Q: What does EAM (force field) give for Co6PtNi in P-6m2?
A: The atomic volume is 11.4 Å3/atom.

Task: estimate the DFT (PBEsol) result for ZnO in F-43m (-3% strain applied along the [111] axis).
Answer: atomic volume 11.7 Å3/atom
Experimentally, unstrained ZnO (P63mc) has a volume of 11.80 Å³/atom (diffraction).

Task: estimate the DFT (PBE) result for wurtzite AlAs (+1.5% strain applied along the [1-100] axis).
Answer: atomic volume 23.8 Å3/atom
Experimentally, unstrained AlAs (F-43m) has a volume of 22.67 Å³/atom (diffraction).

Q: What does PET-MAD-S 1.6 (machine-learned potential) give for Mg2CdZn3Te6 in P3m1?
A: The atomic volume is 31.3 Å3/atom.